Computed values

zincblende indium(III) arsenide [F-43m], under biaxial strain of +2.4% in the (111) plane / GFN1-xTB (tight binding) / softest optical mode frequency at q = 0 (negative if unstable): 215.9 cm^-1
KLaNb2O6 [P4/mmm] / MACE-MPA-0 (machine-learned potential) / B$_0$: 176 GPa
Ru2GeSi [P21] / mBJ / calculated VBM–CBM gap: 0.20 eV [measured: RuSi0.5Ge0.5 (alloy, P213): band gap 0.2 eV (electrical transport)]
YLuTa$_2$O$_8$ [P2], (010) in-plane biaxial strain of +2.4%, no out-of-plane cell relaxation / MACE-MPA-0+D3(BJ) (machine-learned potential) / strain energy per atom: 17.43 meV atom⁻¹ / avg. in-plane stress (+ = tension): 9.095 GPa
InSbSeTe$_2$ [R3m], (0001) in-plane biaxial strain of -4.5%, no out-of-plane cell relaxation / PET-MAD-S 1.6+D3(BJ) (machine-learned potential) / strain energy per atom: 39.18 meV atom⁻¹ / avg. in-plane stress (+ = tension): -5.183 GPa
AgScSe$_2$ [I4$_1$/amd] / DFT-PBE / atomic volume: 22.7 Å3/atom
S (sulphur) [P3$_2$21], -3% strain applied along the [1-100] axis / PBE+D3(BJ) (remark: doubtful) / unit-cell parameter a: 4.200 Å
TiAs (titanium arsenide) [P6$_3$/mmc], under biaxial strain of -2% in the (0001) plane / DFT-PBEsol / density of electronic states g(E) within roughly 0.2 eV on either side of the Fermi level: 0.427 states/eV per atom
BeCd$_4$Zn$_3$Te$_8$ [Pm], under biaxial strain of -2% in the (100) plane / DFT (LDA) / electron band mass: 0.10 m_0
ZrPCl [P3m1], under biaxial strain of +1.2% in the (0001) plane / DFT (LDA) / softest optical mode frequency at q = 0 (negative if unstable): 142.3 cm^-1
SiSe2 [C2], +2% biaxial strain in the (001) plane / DFT-PBEsol / harmonic average of the effective mass of holes over crystal directions: 1.208 m_0 / strain energy per atom: 4.177 meV atom⁻¹ / avg. in-plane stress (+ = tension): 1.138 GPa
ZrCl$_4$ (zirconium(IV) chloride) [P2/c], under biaxial strain of -1.2% in the (010) plane / PBE+D3(BJ) / distance from Zr to its farthest first-shell neighbor: 2.681 Å / relative change in the (010) interplanar spacing: 0.943 %
MgScInC [P-6m2] / SevenNet-l3i5 (machine-learned potential) / softest optical mode frequency at q = 0 (negative if unstable): 36.03 cm^-1
Ga$_5$AlN$_6$ [Cm] / GFN1-xTB (tight binding) (remark: without LO-TO splitting) / highest-frequency Γ mode without LO–TO splitting: 514 cm^-1
LiMg6MnO8 [P4/mmm] / DFT-PBEsol (remark: doubtful: the average over energy may be far from the value at the Fermi level itself, and can even change the other way) / spin polarization near E$_F$: 46.47 %
Hg$_4$Zn$_4$S$_7$Se [P3m1], -3% strain applied along the [0001] axis / r2SCAN+D4 / calculated direct band gap: 0.581 eV
TaWS4 [Cm], +2.4% uniaxial strain along [100] / PBE+D3(BJ) / distance from W to its farthest first-shell neighbor: 2.429 Å / mean strain normal to the load axis: -0.147 %
CuSiP$_2$ [I-42d], (001) in-plane biaxial strain of +2.4%, no out-of-plane cell relaxation / DFT-PBE / density of electronic states g(E) within roughly 0.2 eV on either side of the Fermi level: 0.587 states/eV per atom / avg. in-plane stress (+ = tension): 4.240 GPa
TiTaNb$_2$N$_4$ [P3m1] / rev-vdW-DF2 (remark: doubtful: it includes the strain energy of another functional's geometry) / formation energy from the elements: -1.42 eV/atom
Rb$_2$PtS$_2$ [Immm], -3.6% strain applied along the [100] axis / DFT-PBE / electron band mass: 0.68 m_0
Co (cobalt) [Fm-3m] / DFT (LDA) / atomic volume: 10.0 Å3/atom [measured: volume 11.17 Å³/atom (diffraction)]
Li$_2$Ta$_2$P$_3$Cl$_3$ [Amm2] / DFT-PBEsol / density of electronic states g(E) within roughly 0.2 eV on either side of the Fermi level: 0.356 states/eV per atom
BaMoO$_3$ [Pm-3m], pressurized to 20 GPa / WC / density of electronic states g(E) within roughly 0.2 eV on either side of the Fermi level: 0.327 states/eV per atom
Li$_4$CaCdSi$_2$ [R-3m] / r2SCAN+rVV10 / density of electronic states g(E) within roughly 0.2 eV on either side of the Fermi level: 0.182 states/eV per atom